DFT results

| compound | space group | system | functional | result | observed |
|---|---|---|---|---|---|
| Sb3GaSe2S2Te2 | Cm | - | r2SCAN+D3(BJ) | lattice constant a 19.79 angstrom; b-axis length 4.007 angstrom; cell parameter along the c axis 6.970 angstrom; crystallographic density D_x 5.486 g cm⁻³; mean NN distance 2.614 angstrom; ∠(a, c) of the conventional cell 92.26 ° | - |
| Ga4AlBN6 | R3 | +1% [0001] uniaxial strain | r2SCAN meta-GGA | lattice constant a 5.304 angstrom; cell parameter along the c axis 15.11 angstrom; crystallographic density D_x 5.421 g cm⁻³; mean NN distance 1.784 angstrom; d_min(B–first shell) 1.644 angstrom; maximum first-shell bond length around boron 1.682 angstrom | - |
| AlB2PAs2 | Imm2 | - | r2SCAN meta-GGA | lattice constant a 3.520 angstrom; b-axis length 10.56 angstrom; cell parameter along the c axis 5.096 angstrom; crystallographic density D_x 4.024 g cm⁻³; mean NN distance 2.075 angstrom; d_min(P–first shell) 1.981 angstrom | - |
| In2B2PAs3 | Cm | - | r2SCAN meta-GGA | lattice constant a 13.73 angstrom; b-axis length 3.757 angstrom; cell parameter along the c axis 6.754 angstrom; crystallographic density D_x 5.342 g cm⁻³; mean NN distance 2.215 angstrom; ∠(a, c) of the conventional cell 115.2 ° | - |
| Cd4SnSe5 | I4/mmm | +1% [110] uniaxial strain | r2SCAN meta-GGA | lattice constant a 4.080 angstrom; cell parameter along the c axis 28.68 angstrom; crystallographic density D_x 6.703 g cm⁻³; mean NN distance 2.824 angstrom; d_min(Sn–first shell) 2.866 angstrom; maximum first-shell bond length around tin 2.933 angstrom | - |
| In2TlAl2Sb5 | Imm2 | at a pressure of 3 GPa | r2SCAN meta-GGA | lattice constant a 4.464 angstrom; b-axis length 22.31 angstrom; cell parameter along the c axis 6.285 angstrom; crystallographic density D_x 5.819 g cm⁻³; mean NN distance 2.689 angstrom; d_min(Sb–first shell) 2.623 angstrom | - |
| monoclinic cobalt diarsenide | - | +0.5% [010] uniaxial strain | r2SCAN meta-GGA | lattice constant a 5.883 angstrom; b-axis length 5.875 angstrom; cell parameter along the c axis 5.933 angstrom; crystallographic density D_x 7.510 g cm⁻³; mean NN distance 2.330 angstrom; d_min(Co–first shell) 2.302 angstrom | CoAs2 (P21/c): a = 5.911, b = 5.868, c = 5.959 Å (powder, on the paper's own axes); unstrained CoAs2 (P21/c): density = 7.2 g/cm³ |
| HfTiSSe3 | P3m1 | at a pressure of 1.5 GPa | r2SCAN+rVV10 | lattice constant a 3.598 angstrom; cell parameter along the c axis 11.81 angstrom; crystallographic density D_x 6.209 g cm⁻³; mean NN distance 2.559 angstrom; average distance from the Ti site to its 6 nearest neighbors 2.557 angstrom | - |
| Ti4Ni4In2BiSb | I-4 | under biaxial strain of -0.5% in the (001) plane | HSE06 hybrid DFT | lattice constant a 5.883 angstrom; cell parameter along the c axis 11.90 angstrom; crystallographic density D_x 7.957 g cm⁻³; mean NN distance 2.532 angstrom; d_min(Ti–first shell) 2.505 angstrom; maximum first-shell bond length around titanium 3.045 angstrom | - |
| Co2Cu2Al | I4/mmm | - | DFT (PBEsol) | lattice constant a 2.799 angstrom; cell parameter along the c axis 14.21 angstrom; crystallographic density D_x 8.112 g cm⁻³; mean NN distance 2.428 angstrom | - |
| NbPO5 | P4/nmm | - | r2SCAN meta-GGA | lattice constant a 6.436 angstrom; cell parameter along the c axis 4.104 angstrom; crystallographic density D_x 3.984 g cm⁻³; mean NN distance 1.594 angstrom; average distance from Nb to its 5 nearest neighbors 1.941 angstrom | - |
| Ta2VB4 | Immm | - | r2SCAN meta-GGA | lattice constant a 3.080 angstrom; b-axis length 3.226 angstrom; cell parameter along the c axis 13.82 angstrom; crystallographic density D_x 11.03 g cm⁻³; mean NN distance 2.009 angstrom | - |
| Mg2Zn2S3Se | P3m1 | +1% uniaxial strain along [11-20] | r2SCAN meta-GGA | lattice constant a 3.962 angstrom; cell parameter along the c axis 12.88 angstrom; crystallographic density D_x 3.340 g cm⁻³; mean NN distance 2.381 angstrom; d_min(Zn–first shell) 2.335 angstrom; maximum first-shell bond length around zinc 2.453 angstrom | - |
| Sb2Se2Te | R-3m | - | r2SCAN+D3(BJ) | lattice constant a 4.112 angstrom; cell parameter along the c axis 29.49 angstrom; crystallographic density D_x 6.104 g cm⁻³; mean NN distance 2.874 angstrom; d_min(Sb–first shell) 2.807 angstrom; maximum first-shell bond length around antimony 3.141 angstrom | a = 4.115 Å (tetradymite type) |
| Pd2AuSn2 | P3m1 | at 3 GPa | r2SCAN meta-GGA | lattice constant a 4.432 angstrom; cell parameter along the c axis 5.601 angstrom; crystallographic density D_x 11.28 g cm⁻³; mean NN distance 2.681 angstrom; average distance from the Pd site to its 11 nearest neighbors 2.840 angstrom | - |
| Sn2GePb5 | Pm | under biaxial strain of +4.5% in the (001) plane | DFT (PBEsol) | lattice constant a 8.540 angstrom; b-axis length 4.907 angstrom; cell parameter along the c axis 8.011 angstrom; crystallographic density D_x 7.132 g cm⁻³; mean NN distance 2.849 angstrom; d_min(Sn–first shell) 2.835 angstrom | - |
| CdHe2TiF6 | Fm-3m | - | r2SCAN meta-GGA | lattice constant a 8.177 angstrom; crystallographic density D_x 3.429 g cm⁻³; mean NN distance 2.110 angstrom | - |
| NiCu3 | Pmmm | - | r2SCAN meta-GGA | lattice constant a 2.518 angstrom; b-axis length 3.517 angstrom; cell parameter along the c axis 5.041 angstrom; crystallographic density D_x 9.275 g cm⁻³; mean NN distance 2.493 angstrom | - |
| dihafnium nitride | P-3m1 | - | r2SCAN meta-GGA | lattice constant a 3.227 angstrom; cell parameter along the c axis 5.158 angstrom; crystallographic density D_x 13.24 g cm⁻³; mean NN distance 2.258 angstrom | - |
| bismuth tellurobromide | P2_1/m | - | r2SCAN+D3(BJ) | lattice constant a 7.458 angstrom; b-axis length 4.281 angstrom; cell parameter along the c axis 7.254 angstrom; crystallographic density D_x 6.390 g cm⁻³; mean NN distance 3.040 angstrom; average distance from Bi to its 6 nearest neighbors 3.061 angstrom | BiTeBr (P3m1): density = 6.65 g/cm³ (experimental density) |
| β-beryllium oxide | - | - | r2SCAN meta-GGA | lattice constant a 4.612 angstrom; cell parameter along the c axis 2.686 angstrom; crystallographic density D_x 2.908 g cm⁻³; mean NN distance 1.614 angstrom; d_min(O–first shell) 1.614 angstrom; maximum first-shell bond length around oxygen 1.674 angstrom | a = 4.75, c = 2.74 Å (β, high-temperature phase, prepared at 2100 C, X-ray diffraction), density = 2.69 g/cm³ (β, tetragonal, theoretical density, high-temperature phase) |
| orthorhombic cadmium stannate | - | under biaxial strain of +1.2% in the (100) plane | HSE06 hybrid DFT | lattice constant a 5.513 angstrom; b-axis length 10.09 angstrom; cell parameter along the c axis 3.233 angstrom; crystallographic density D_x 7.525 g cm⁻³; mean NN distance 2.122 angstrom; d_min(Cd–first shell) 2.243 angstrom | Cd2SnO4 (Pbam): a = 5.546, b = 9.888, c = 3.193 Å (diffraction, on the paper's own axes) |
| YInSTe | R3m | - | r2SCAN meta-GGA | lattice constant a 4.215 angstrom; cell parameter along the c axis 23.94 angstrom; crystallographic density D_x 4.916 g cm⁻³; mean NN distance 2.938 angstrom | - |
| MgCd3S2Te2 | Fmm2 | - | r2SCAN meta-GGA | lattice constant a 8.750 angstrom; b-axis length 8.769 angstrom; cell parameter along the c axis 12.27 angstrom; crystallographic density D_x 4.804 g cm⁻³; mean NN distance 2.596 angstrom | - |